Simulation summary

DFT-PBEsol run on monoclinic CrTiCN (Cm), at 1.5 GPa finished: distance from carbon to the furthest atom in its first coordination sphere = 2.108 Å, ΔV/V = -0.537 %
r2SCAN+rVV10 run on MoReSe4 (Cm) (remark: doubtful: it includes the strain energy of another functional's geometry) finished: formation enthalpy = -0.46 eV atom⁻¹
PET-OMAD-S (machine-learned potential) run on MgAgAs-type LuAuSn, -1.6% uniaxial strain along [001] finished: strain energy per atom = 1.953 meV per atom, σ_uniaxial (tensile > 0) = -1.644 GPa
DFT-PBE run on monoclinic TaFePb2Si2 (C2/m) finished: N(E) within ~0.2 eV of E_F = 0.580 states/eV per atom, spin polarization near E_F = -22.94 %, largest on-site spin moment = 2.378 Bohr magnetons
PET-OMAD-S (machine-learned potential) run on BN (F-43m) finished: mean atomic volume = 5.9 Å^3/atom; vs experiment: volume = 5.91 Å³/atom (diffraction)
DFT-PBE run on hexagonal MgO (P63/mmc) finished: ⟨ε_∞⟩ = 2.644; vs experiment: MgO (NaCl type, Fm-3m): electronic permittivity = 3
DFT-PBE run on monoclinic IrPd2Ni5Si8 (Pm), +0.75% uniaxial strain along [100] finished: mean atomic volume = 13.3 Å^3/atom
SevenNet-0 (machine-learned potential) run on Ru3Co6Ag5 (P3m1) finished: mean atomic volume = 14.2 Å^3/atom
DFT-PBE run on tetragonal gamma-LiAlO2 finished: hole eff. mass (directional harmonic avg.) = 2.551 m₀
SevenNet-0 (machine-learned potential) run on rhombohedral CdInAlO4 (R3m) finished: lowest zone-centre optic mode frequency (negative when imaginary) = 66.53 1/cm
DFT-PBEsol run on trigonal TaWMoP3 (P3m1) finished: N(E) within ~0.2 eV of E_F = 0.448 states/eV per atom, isotropically averaged Drude plasma energy = 4.574 eV, bare in-plane plasma frequency ω_p,ab = 4.231 eV, Drude plasma frequency for light polarized along c = 5.193 eV, (ρλ)_avg over directions = 12.71 10⁻¹⁶ Ω m², in-plane ρλ product = 13.88 10⁻¹⁶ Ω m²
DFT-PBEsol run on RuCo3Si8 (Cmmm), -1.5% biaxial strain in the (001) plane finished: N(E) within ~0.4 eV of E_F = 0.385 states/eV per atom, mean in-plane normal stress in the tension-positive convention = -4.145 GPa
PBE+D3(BJ) run on rhombohedral Ga3Al2N2As3 (R3m), -2.25% uniaxial strain along [0001] finished: N(E) within ~0.2 eV of E_F = 0.080 states/eV per atom
DFT-PBE run on monoclinic Pt2PdNiSi4 (Pm) finished: shortest center-to-vertex distance in the Ni coordination polyhedron = 2.363 Å, distance from nickel to the furthest atom in its first coordination sphere = 2.875 Å
PET-OMAD-S (machine-learned potential) run on rock-salt SnSb, +1% biaxial strain in the (001) plane finished: strain energy per atom = 2.288 meV per atom, mean in-plane normal stress in the tension-positive convention = 1.272 GPa
PET-OMat-S (machine-learned potential) run on HfZrN (Pm) finished: mean atomic volume = 15.8 Å^3/atom